DFT results

MS0 gives AgYTe2 (R3m) (remark: doubtful) a conduction-band effective mass of 2.54 m_e.
HSE06+BSE predicts that monoclinic ScGaAl2N4 (Pm, #6) (-1.5% equibiaxial strain in (100), other strain components zero) has a refractive index n at 589 nm with electron-hole interaction of 2.414.
DFT-PBEsol gives monoclinic Cs2Na3H5 (C2/m, #12) (remark: without LO-TO splitting) a maximum zone-center phonon frequency (no LO-TO splitting) of 809 cm⁻¹.
SevenNet-0 (machine-learned potential) predicts that BaMgGe (Pnma) has a bulk modulus B0 of 26 GPa.
DFT (LDA) predicts that tetragonal Mg2AgGaTe4 (I-42m, #121) (uniaxial strain ε = +1.5% along [001]) has a volume of 31 Å^3/atom.
DFT-HSE06 gives tetragonal LaPt2Al2 (P4/mmm, #123) (cell parameters taken from LaPt2Zn2) (remark: without LO-TO splitting) a maximum zone-center phonon frequency (no LO-TO splitting) of 359 cm⁻¹.
SCAN+rVV10 predicts that BiSbSeTe2 (R-3m) has a formation energy of -0.2 eV/atom.
MACE-MPA-0 (machine-learned potential) predicts that tetragonal Au2InGaTe4 (I-42m, #121) has a G_VRH of 11.52 GPa, a polycrystalline Young's modulus (Hill) of 31.72 GPa, an elastic stiffness constant C11 of 50.96 GPa, an elastic stiffness constant C12 of 38.68 GPa, an elastic stiffness constant C13 of 37.99 GPa and an elastic stiffness constant C33 of 55.61 GPa.
HSE12s+SOC predicts that orthorhombic HfZrN (Pmn21, #31) has a DOS near EF (about ±0.2 eV) of 0.335 states/eV per atom.
DFT-PBEsol predicts that BaSrC4 (P-1) has a formation energy of 0.1 eV/atom.
DFT (LDA) predicts that tetragonal BaMgTe2 (P4/mmm, #123) (remark: doubtful: the cell and its end members may not have kept one structure) has a mixing energy relative to BaTe and MgTe in the Fm-3m structure of 229.0 meV/atom.
DFT-r2SCAN gives rhombohedral CaYSeS (R3m, #160) a cell parameter a of 4.012 Å, a lattice constant c of 20.02 Å, a density of 4.282 g cm⁻³ and an average nearest-neighbor distance of 2.823 Å.
r2SCAN+D3(BJ) predicts that tetragonal Rb2CdGeSe4 (I-42m, #121) has a conduction-band effective mass of 0.50 m_e.
DFT-r2SCAN gives rhombohedral HgInPSe (R3m, #160) a density of 6.438 g cm⁻³, an average nearest-neighbor distance of 2.538 Å, a cell parameter a of 4.237 Å, a lattice constant c of 21.17 Å and an average distance from the P site to its 4 nearest neighbors of 2.542 Å.
DFT-HSE06 predicts that SnGe2SiO8 (P-4) has a computed minimum direct band gap of 5.290 eV.
r2SCAN+D3(BJ)-ATM predicts that orthorhombic InAl3PAs3 (Pmm2, #25) (under 4 GPa pressure) has an εs of 11.
DFT (LDA) gives orthorhombic Nb2Ni (Fmmm, #69) a DOS near EF (about ±0.2 eV) of 0.838 states/eV per atom and a Fermi velocity averaged over the Fermi surface of 4.461 10⁵ m/s.
DFT-r2SCAN gives orthorhombic Mg2GaPN4 (Pmn21, #31) (ε_biax = -1.6% in the (001) plane) a computed minimum direct band gap of 3.325 eV.
GFN1-xTB (tight binding) gives tetragonal SnSi2 (I-4m2, #119) (ε_biax = +2% in the (001) plane) a volume of 26 Å^3/atom.
DFT-PBEsol gives ceria (cerium(IV) oxide) (Fm-3m, #225) (uniaxial [110] strain of +2.4%, laterally clamped) a strain energy per atom of 5.888 meV/atom and a uniaxial tensile stress (negative in compression) of 6.400 GPa.
HISS predicts that TmBi2O4Br (P4/mmm) (+1.5% biaxial strain in the (001) plane) has a magnetic moment of 0.2 Bohr magnetons per atom.
HSE06+BSE predicts that tetragonal Li2HgCl4 (I-42m, #121) (under 0.5 GPa pressure) has an Eb^exc of the direct-exciton ground state of 1.077 eV, a photon energy of the first optically allowed exciton resonance of 3.207 eV and a refractive index n at 589 nm with electron-hole interaction of 1.942.
DFT (LDA) predicts that tetragonal Hf3TiRh2 (P4mm, #99) (ε_biax = -2.25% in the (001) plane) has a DOS near EF (about ±0.2 eV) of 0.644 states/eV per atom.
DFT-r2SCAN gives monoclinic CuAgGa2Br8 (C2, #5) (remark: without LO-TO splitting) a maximum zone-center phonon frequency (no LO-TO splitting) of 276 cm⁻¹.
DFT-r2SCAN predicts that tetragonal Ga2AlSb3 (I-4m2, #119) (uniaxial strain ε = +2.4% along [100]) has a lowest optical phonon frequency at Γ (imaginary shown as negative) of 59.36 cm⁻¹, a Tr(κL)/3 at room temperature of 36.13 W/(m·K), an in-plane (⊥ c) lattice thermal conductivity at room temperature of 38.35 W/(m·K) and a Tr(κL)/3 at room temperature with zero isotopic mass variance of 36.86 W/(m·K).
DFT-r2SCAN gives rhombohedral barium carbonate (BaCO3) (R3m, #160) (ε_biax = -1% in the (0001) plane) a volume of 15 Å^3/atom. Experimentally, unstrained BaCO3 (Pnma) has a volume of 15.22 Å³/atom (diffraction).
DFT-HSE06 gives tetragonal Mg2Zr2Li (I4/mmm, #139) (remark: doubtful: it relaxed to a cell whose proportions differ from the given one's by over 8%; without LO-TO splitting) a maximum zone-center phonon frequency (no LO-TO splitting) of 435 cm⁻¹.
DFT-PBEsol gives tetragonal Al5P4As (I-4, #82) (under 1 GPa pressure) a lowest optical phonon frequency at Γ (imaginary shown as negative) of 132.5 cm⁻¹, a Tr(κL)/3 at room temperature of 38.19 W/(m·K), an in-plane (⊥ c) lattice thermal conductivity at room temperature of 38.29 W/(m·K), a lattice contribution to the c-axis thermal conductivity at room temperature of 37.97 W/(m·K) and a Tr(κL)/3 at room temperature with zero isotopic mass variance of 38.19 W/(m·K).
SCAN+rVV10 gives Ag2ZnSiS4 (Pmn21) (+1% biaxial strain in the (001) plane) a computed band gap Eg of 1.7 eV. When unstrained Ag2ZnSiS4 (monoclinic, Pc) is measured, the band gap is 3.28 eV (direct).
DFT-PBEsol predicts that orthorhombic BaCu2GeSe4 (I222, #23) (ε_biax = +1.5% in the (001) plane) has a strain energy per atom of 2.496 meV/atom and an average in-plane normal stress (+ tensile, − compressive) of 1.065 GPa.
PET-OMat-S (machine-learned potential) predicts that Sc2GeTe (P63/mmc) has a bulk modulus B0 of 65 GPa.
DFT-HSE06 predicts that orthorhombic FeBr4 (Cmmm, #65) has a magnetic moment of 0.0 Bohr magnetons per atom.